DFT results

- orthorhombic LuScInN₃ in #44: DFT (PBEsol) volume 12 Å³ per atom
- rhombohedral In₆AlAs₄Sb₃ in #160, +2% biaxial strain in the (0001) plane: PET-OMat-S (machine-learned potential) volume 33 Å³ per atom
- monoclinic Zn₄S₃Se in #6: r2SCAN meta-GGA lowest optical phonon at the zone centre (negative if imaginary) 61.61 cm⁻¹, mean electronic relative permittivity 5.681, long-wavelength refractive index (mean over directions) 2.384
- trigonal FePtNi₄ in #156, +0.5% biaxial strain in the (0001) plane: EAM (force field) energy relative to the unstrained cell 0.582 meV/atom, mean in-plane stress, positive in tension 1.587 GPa
- triclinic In₃Al₂P₄Sb in #1, on the lattice of In3Al2As4Sb: DFT-LDA calculated band gap 0.3 eV
- monoclinic Ga₃AlO₆ in #8, +0.5% biaxial strain in the (100) plane: MACE-MPA-0 (machine-learned potential) volume 11 Å³ per atom
- rutile-type ZrO₂: DFT (PBE) (remark: without LO-TO splitting) highest zone-center phonon frequency 750 cm⁻¹ [experiment: ZrO2 (monoclinic, P21/c): highest zone-centre phonon = 753 cm⁻¹ (powder, Raman spectroscopy)]
- Ga₂SeS, 2D sheet: DFT (PBEsol) mean distance to the nearest neighbour 2.408 Å, height between the outermost atoms 4.728 Å, lattice constant a 3.671 Å, mean distance from the Ga site to its 4 nearest neighbours 2.417 Å
- HgZn2STe2 in P3m1: r2SCAN meta-GGA (remark: without LO-TO splitting) highest zone-center phonon frequency 302 cm⁻¹
- hexagonal LiCo₂ in #194, spins ferromagnetic: DFT (PBEsol) calculated band gap 0.0 eV
- rhombohedral TiSn₃S₈ in #166, +2.25% biaxial strain in the (0001) plane, other dimensions held: DFT (PBE) calculated band gap 0.6 eV
- gamma-P₃N₅ in #44, at 6 GPa: WC volume 9 Å³ per atom [experiment: P3N5 (Imm2) at ambient pressure: volume = 9.25 Å³/atom (diffraction)]